{"compound": "Ag3P2O7", "space_group": "Imma, no. 74", "method": "PBEsol+U", "remark": "without LO-TO splitting", "highest zone-center phonon [cm-1]": 1110}
{"compound": "Sc2O3", "space_group": "R-3c", "method": "r2SCAN meta-GGA", "remark": "without LO-TO splitting", "highest zone-center phonon [cm-1]": 649, "expt.": "Sc2O3 (Ia-3): highest zone-centre phonon = 669 cm⁻¹ (powder, Raman)"}
{"compound": "NaBa3IrO6", "space_group": "R-3c, no. 167", "method": "PBEsol+U", "remark": "without LO-TO splitting", "highest zone-center phonon [cm-1]": 619}
{"compound": "Cu2HgSnTe3S", "space_group": "Cm, no. 8", "method": "r2SCAN+rVV10", "remark": "without LO-TO splitting", "highest zone-center phonon [cm-1]": 296}